{"formula": "WSSe", "sg": "Pm", "case": "neutral Se vacancy (site 4 of 4), 24-atom cell", "xc": "rev-vdW-DF2", "theoretical largest gap near EF [eV]": 0.553, "theoretical energy of the lowest unoccupied state relative to the highest occupied state [eV]": 0.553, "experiment": "WSSe (P3m1): optical gap 1.89 eV (film, 1 layer, 4 K, reflectance contrast and photoluminescence)"}
{"formula": "L12 Pd3Ti", "xc": "SevenNet-l3i5 (machine-learned potential)", "formation energy [eV per atom]": -0.64, "experiment": "Pd3Ti (P63/mmc): formation enthalpy -260 kJ/mol"}
{"formula": "(100) tetragonal CoCuBaAs2 surface", "sg": "#119", "case": "6.2 Å slab", "xc": "PBE", "density of states within about 0.2 eV of the Fermi energy [states/eV per atom]": 0.651, "maximum spin magnetic moment on a single atom [Bohr magnetons]": 0.010}
{"formula": "trigonal W2Te3Se", "sg": "#156", "xc": "optB86b-vdW", "formation energy referenced to the P63/mmc phases of WTe2 and WSe2 [meV atom⁻¹]": 21.08}
{"formula": "tetragonal NiPdCo", "sg": "#107", "xc": "EAM (force field)", "remark": "without LO-TO splitting", "highest-frequency Γ mode without LO–TO splitting [cm^-1]": 255}
{"formula": "(111) Cu3Au-type Pt3Zn surface", "case": "9.1 Å slab", "xc": "RPBE", "density of states within about 0.2 eV of the Fermi energy [states/eV per atom]": 1.029}
{"formula": "(11-20) trigonal Ga3SbAs2 surface", "sg": "#156", "case": "4.2 Å slab", "xc": "PET-MAD-S 1.6 (machine-learned potential)", "surface energy γ [J/m²]": 0.49}
{"formula": "orthorhombic VNb2ScB4", "sg": "#38", "xc": "MACE-MPA-0 (machine-learned potential)", "lowest Γ-point phonon frequency excluding acoustic modes (imaginary reported as negative) [cm^-1]": 178.6}
{"formula": "TiSi2", "case": "(100) film, about 7 Å thick, with Zr for the outermost Ti", "xc": "PBEsol", "density of states within about 0.2 eV of the Fermi energy [states/eV per atom]": 0.651}
{"formula": "NiB", "sg": "Cmcm", "case": "(100) surface, 5.8 Å film", "xc": "PBEsol", "workfunction [eV]": 5.18}
{"formula": "InAl2PAs2", "sg": "Imm2", "case": "(100) surface, 8.2 Å film", "xc": "AM05", "remark": "doubtful: it includes the strain energy of another functional's geometry", "surface energy γ [J/m²]": 0.66}
{"formula": "Al2Ru", "case": "thin film exposing the (10-10) face, approx. thickness: 15 Å, orientation: {211} (parent cubic basis), substitution: Si for outermost Al", "xc": "revPBE", "remark": "doubtful", "density of states within about 0.2 eV of the Fermi energy [states/eV per atom]": 0.601}
{"formula": "(100) tetragonal Pd2SrGe2 surface", "sg": "#139", "case": "4.4 Å slab", "xc": "PBEsol", "density of states within about 0.2 eV of the Fermi energy [states/eV per atom]": 0.739}
{"formula": "hexagonal Pd2Si (palladium silicide)", "sg": "#189", "case": "(10-10) facet, 11.1 Å slab", "xc": "LDA", "density of states within about 0.2 eV of the Fermi energy [states/eV per atom]": 0.254}
{"formula": "(110) orthorhombic NiCoRu2 surface", "sg": "#47", "case": "4.2 Å slab", "xc": "r2SCAN", "remark": "doubtful", "workfunction [eV]": 5.08}
{"formula": "(10-10) wurtzite cadmium telluride surface", "case": "16.2 Å slab", "xc": "LDA", "remark": "doubtful: it includes the strain energy of another functional's geometry", "surface energy γ [J/m²]": 0.30}
{"formula": "orthorhombic PbHfSrBaO6", "sg": "#47", "xc": "PBEsol", "remark": "doubtful", "hole conductivity effective mass (directional harmonic mean) [m0]": 1.148}
{"formula": "(0001) hexagonal close-packed technetium surface", "case": "17.6 Å slab", "xc": "PBE", "workfunction [eV]": 4.64, "experiment": "Tc (P63/mmc): work function 4.88 eV (polycrystal)"}
{"formula": "NaCuAs", "sg": "P63/mmc", "case": "(11-20) surface, 4.1 Å film", "xc": "r2SCAN", "remark": "doubtful: it includes the strain energy of another functional's geometry", "surface energy γ [J/m²]": 0.77}
{"formula": "hexagonal Hg3AsSe3SI", "sg": "#186", "case": "isolated sheet, 3-layer", "xc": "PBE+D3(BJ)", "remark": "doubtful", "conduction band minimum below the vacuum level [eV]": 4.05}
{"formula": "hexagonal Mo3WN4", "sg": "#187", "case": "neutral vacant N site (next to 6 Mo), 32-atom supercell", "xc": "PBE", "density of states within about 0.4 eV of the Fermi energy [states/eV per atom]": 0.413}
{"formula": "In5As3Sb2", "sg": "Cm", "case": "Hg substituting for In (site 2 of 5), 10% Hg", "xc": "r2SCAN", "theoretical energy of the lowest unoccupied state relative to the highest occupied state [eV]": 0.000}
{"formula": "cubic Ga4SbAs3", "sg": "#215", "xc": "PBEsol", "volume [A^3/atom]": 24.4}
{"formula": "(010) monoclinic B2NAs surface", "sg": "#8", "case": "4.2 Å slab", "xc": "PBE", "average nearest-neighbour interatomic distance [angstrom]": 1.586, "distance between the top and bottom atomic planes of the slab [angstrom]": 2.764, "smallest interatomic separation [angstrom]": 1.397}
{"formula": "monoclinic Nb2ScYO8", "sg": "#3", "case": "neutral Nb interstitial, 24-atom supercell", "xc": "PBEsol", "theoretical largest gap near EF [eV]": 1.916, "theoretical energy of the lowest unoccupied state relative to the highest occupied state [eV]": 0.035}
{"formula": "orthorhombic In3P2As", "sg": "#25", "case": "S-for-P substitution (site 3 of 3), 1 out of 8", "xc": "LDA", "theoretical energy of the lowest unoccupied state relative to the highest occupied state [eV]": 0.000}
{"formula": "tetragonal SnZr2GeO8", "sg": "#121", "xc": "rigid-ion Morse (force field)", "volume [A^3/atom]": 11.0}
{"formula": "trigonal MoWSSe3", "sg": "#156", "case": "neutral vacant S site, 24-atom supercell", "xc": "PBE0", "theoretical largest gap near EF [eV]": 1.067, "theoretical energy of the lowest unoccupied state relative to the highest occupied state [eV]": 1.067}
{"formula": "CaN2", "sg": "I4/mmm", "case": "C substituting for N, 1 in 16", "xc": "PBEsol", "substitution energy E_sub [eV]": 0.44}
{"formula": "Zr2Cu", "case": "thin film exposing the (001) face, thickness of about 11 Å, with substitution of the outermost Zr by Ti", "xc": "r2SCAN", "density of states within about 0.2 eV of the Fermi energy [states/eV per atom]": 0.897, "spin polarization near the Fermi level [%]": 23.85, "maximum spin magnetic moment on a single atom [Bohr magnetons]": 1.111}
{"formula": "trigonal Cu6Br2FI3", "sg": "#157", "xc": "SevenNet-0 (machine-learned potential)", "formation energy [eV per atom]": -0.35}
{"formula": "monoclinic GaInSe2", "sg": "#8", "case": "isolated sheet, 2-layer", "xc": "PBE+D3(BJ)", "average nearest-neighbour interatomic distance [angstrom]": 2.515, "vertical height h between the lowest and highest atoms [angstrom]": 13.29, "average layer spacing d_avg [angstrom]": 8.165}